We ran LDA (VWN) on A15 V3Pb and found that its density of states within about 0.2 eV of the Fermi energy is 1.401 states/eV per atom.
We ran PBE on CoAuAs2S2 [P2_1, No. 4] (-1.5% biaxial strain in the (010) plane) and found that its volume per atom is 17.0 Å^3/atom.
We ran PBE+U on FeZn3Ge2O8 [P21/c] and found that its largest on-site spin moment is 3.750 Bohr magnetons.
When zirconium tungsten selenide (ZrWSe4) [Pc, No. 7] is calculated with GFN1-xTB (tight binding) (remark: doubtful: it relaxed to a cell whose proportions differ from the given one's by over 8%), the volume per atom is 21.3 Å^3/atom.
We ran r2SCAN on SnSi5C6 [P31m, No. 157] and found that its hole conductivity effective mass (directional harmonic mean) is 0.637 m_0.
We ran PBE on titanium molybdenum carbide (Ti5MoC6) [C2/m, No. 12] and found that its E_f is -0.83 eV atom⁻¹.
We ran PBEsol on intermetallic AgCo3 [Pm-3m, No. 221] (remark: doubtful: it includes the strain energy of another functional's geometry) and found that its E_f is 0.37 eV atom⁻¹.
We ran PET-OMAD-S (machine-learned potential) on ordered Ta0.75Nb0.25C [Pmmm, No. 47] and found that its E_f is -0.68 eV atom⁻¹.
We ran PBE+D3(BJ) on AlB5N6 [P-62m, No. 189] (-4.5% uniaxial strain along [1-100], other dimensions held) and found that its conduction-band effective mass is 0.69 m_0.
We ran WC on intermetallic Co7PtPd6 [P4/mmm, No. 123] (at 16 GPa) and found that its density of states within about 0.4 eV of the Fermi energy is 1.147 states/eV per atom, its spin polarization ratio near the Fermi energy is -65.07 % and its largest on-site spin moment is 1.821 Bohr magnetons.
When In4Ga2As3Sb3 [Amm2, No. 38] is calculated with PBEsol, the longest Sb–X distance (X = first-shell neighbor) is 3.061 Å.
When tantalum chromium nitride (TaCr5N6) [P-6m2, No. 187] is calculated with PBE, the ρ_calc is 8.415 g/cm³, the average distance from each atom to its closest neighbor is 2.051 Å, the lattice parameter along the a axis is 2.746 Å, the c-axis lattice parameter is 15.86 Å and the mean distance between the chromium site and the 6 closest atoms is 2.041 Å.
When TaNbCN [R3m, No. 160] (-1.5% biaxial strain in the (11-20) plane) is calculated with PET-OMat-S (machine-learned potential), the ΔE vs. the undeformed cell is 8.332 meV per atom and the average in-plane stress (tensile positive) is -8.105 GPa.
We ran PBE on MgCu2GeTe4 [I-4, No. 82] and found that its ρ_calc is 5.199 g/cm³, its average distance from each atom to its closest neighbor is 2.629 Å, its lattice parameter along the a axis is 6.163 Å, its c-axis lattice parameter is 12.35 Å and its mean distance between the germanium site and the 4 closest atoms is 2.690 Å.
We ran rev-vdW-DF2 on TaWS4 [P-6m2] and found that its ρ_calc is 7.318 g/cm³, its average distance from each atom to its closest neighbor is 2.445 Å, its lattice parameter along the a axis is 3.245 Å, its c-axis lattice parameter is 12.27 Å and its mean distance between the sulfur site and the 3 closest atoms is 2.445 Å.
We ran B3LYP on Al3PAs2 [Imm2, No. 44] (on the lattice of Ga3PAs2) and found that its theoretical band gap E_g is 2.77 eV.
When titanium oxide (TiO2) [Pnma, No. 62] is calculated with SevenNet-l3i5 (machine-learned potential), the energy relative to anatase is 9.89 meV per atom.
When NbWS4 [Cm] is calculated with optB88-vdW, the volume per atom is 19.0 Å^3/atom.
We ran AM05 on cadmium magnesium vanadium oxide (CdMgV2O7) [C2, No. 5] and found that its conduction-band effective mass is 2.38 m_0.
When Pb2CdS2Se [P3m1, No. 156] is calculated with HSEsol, the theoretical band gap E_g is 1.02 eV.
We ran GFN1-xTB (tight binding) on 2H-SiC [P6_3mc, No. 186] (+1.5% shear strain between [1-100] and [0001]) and found that its theoretical E_g (direct) is 4.211 eV. In experiments on unstrained SiC (3C, F-43m), the smallest direct gap is 6.0 eV (298 K).
We ran PBEsol on intermetallic TaW2Mo3 [Pm, No. 6] and found that its volume per atom is 15.8 Å^3/atom.
We ran LDA on TiSi2O6 [C222, No. 21] and found that its theoretical band gap E_g is 4.27 eV.
When aluminum phosphide (AlP) [P6_3mc, No. 186] (on the lattice of AlAs) is calculated with LDA, the theoretical E_g (direct) is 1.990 eV. Measurements on unstrained AlP (F-43m) find a smallest direct gap of 3.62 eV (experimental value from Madelung's handbook).